Computed values

At the PBE level, In2GaAs3 (No. 44) ((001) plane strained biaxially by -1%) shows a volume of 27.2 Å³ per atom.
In the lab, Sc2Si2O7 (C2/m) shows a volume of 11.47 Å³/atom (diffraction). At the PET-MAD-S 1.6 (machine-learned potential) level, thortveitite (Sc2Si2O7) (No. 12) shows a volume of 11.5 Å³ per atom.